ordered Hf0.5Zr0.5S2 (C2/m, No. 12), ultrathin sheet, 2-layer-thick film | HSE06+D3 | E_vac − E_CBM 5.06 eV
Sr2MnFeO6 (P4/mmm), neutral O vacancy (next to 1 Fe and 1 Mn), 40-atom cell | PBEsol+DMFT | largest paramagnetic-state d-shell local moment at long times 4.295 Bohr magnetons | maximum instantaneous local moment of a d shell 4.378 Bohr magnetons
MnCoPtGa (110) (F-43m, No. 216), 4.2 Å thick film | HSEsol | workfunction 4.50 eV
cubic potassium copper fluoride, Cl atom occupying a F lattice site (Cl_F), Cl doping level: 16.7% | HSE06 (remark: doubtful: the cells may differ in a second way, such as a distortion that only some of them made, so their differences needn't come from the stated change) | electronic DOS in a window of about ±0.4 eV centered on the Fermi energy 0.145 states/eV per atom
AuAlClBr3 (P1) | PET-OMAD-S+D3(BJ) (machine-learned potential) (remark: without LO-TO splitting) | ω_max(Γ) 495 cm⁻¹
anti-ThCr2Si2-type La2BiO2, Mg atom occupying a Bi lattice site (Mg_Bi), Mg doping level: 11.1% | r²SCAN+SOC (remark: doubtful: the k-mesh, or the interpolation on it, may be too coarse) | electronic DOS in a window of about ±0.4 eV centered on the Fermi energy 0.197 states/eV per atom
Sn3GeO4 (P1) | rev-vdW-DF2 | calculated band gap Eg 1.71 eV
W2VReS8 (Pmm2, No. 25), As atom occupying a S lattice site (As_S) (site 4 of 4), substitution level 1/16 | rVV10 | substitution energy 1.89 eV
Mn3Fe2Co2 (11-20) (R-3m, No. 166), 4.8 Å thick film | PBEsol+DMFT | largest paramagnetic-state d-shell local moment at long times 1.599 Bohr magnetons | maximum instantaneous local moment of a d shell 2.610 Bohr magnetons | mass enhancement m*/m 2.301
Ta2NiPd3Au2 (C222, No. 21) | PBEsol | calculated band gap Eg 0.00 eV
LaYFe2CSi2 (Cm, No. 8) | OFR2 (remark: doubtful: it includes the strain energy of another functional's geometry) | E_form -0.66 eV per atom
Cu2FeGeSe4 (Fmm2, No. 42), Co atom occupying a Cu lattice site (Co_Cu), substitution level 1/8 | r2SCAN | electronic DOS in a window of about ±0.4 eV centered on the Fermi energy 0.156 states/eV per atom | DOS spin polarization near EF -16.20 % | total magnetization of the cell 2.008 Bohr magnetons | max. atomic spin moment ms 3.347 Bohr magnetons
CsAlH2 (Cmcm, No. 63) | LDA (remark: doubtful: it includes the strain energy of another functional's geometry) | E_form -0.27 eV per atom
BaAu2GaSi (Cmme, No. 67), Ag atom occupying an Au lattice site (Ag_Au) (4-fold site), substitution level 1/12 | r2SCAN | length of lattice vector a 6.454 Å | unit cell dimension b 6.469 Å | lattice constant c 10.52 Å | doped-site bond distance d_avg, averaged over the 4 nearest neighbours 2.712 Å | lattice volume change on a per-atom basis 0.122 %
Ba2WInO6 (Fm-3m, No. 225), neutral H in an interstitial position (H_i), simulation box of 30 atoms | BEEF-vdW | electronic DOS in a window of about ±0.4 eV centered on the Fermi energy 0.531 states/eV per atom
Ta4Al2CN (P-3m1, No. 164), neutral N self-interstitial (N_i), simulation box of 32 atoms | HISS+SOC | electronic DOS in a window of about ±0.4 eV centered on the Fermi energy 0.208 states/eV per atom
CuIrS2 (C2/m), (100) surface, 11.7 Å film | r2SCAN | surface energy per unit area 0.92 J/m2
Sr2FeO3Cl (P4/nmm) | HSE06 | max. atomic spin moment ms 4.158 Bohr magnetons; vs measured: ordered moment = 3.93 μB (for Fe, at 4 K, by neutron diffraction, on a powder)
titanium diselenide (P-3c1, No. 165), ultrathin sheet, 1 monolayer | HSE06+D3(BJ) | IP 5.50 eV
Rb2MgSnTe4 (I-42m, No. 121) | r2SCAN | E_form -0.93 eV per atom
HgGa4As4S (R3m, No. 160) | MACE-MPA-0 (machine-learned potential) | C44 23.88 GPa | isotropic Poisson ratio (VRH) 0.303 | polycrystalline longitudinal sound velocity 4.149 km/s | vt (polycrystal) 2.206 km/s | Debye temperature from elastic constants 253.1 K
RbKOsO2F4 (Cm, No. 8) | LDA (remark: doubtful) | hole eff. mass (directional harmonic avg.) 7.369 m₀
Hg3ZnSe2Te2 (R3m) | HSE06 | calculated ε(lowest unoccupied) − ε(highest occupied) 0.000 eV
ordered Sr0.75Ca0.25F2 (I4/mmm, No. 139), Bi atom occupying a Ca lattice site (Bi_Ca), substitution level 1/4 | PBEsol | total magnetization of the cell 1 Bohr magnetons | max. atomic spin moment ms 0.317 Bohr magnetons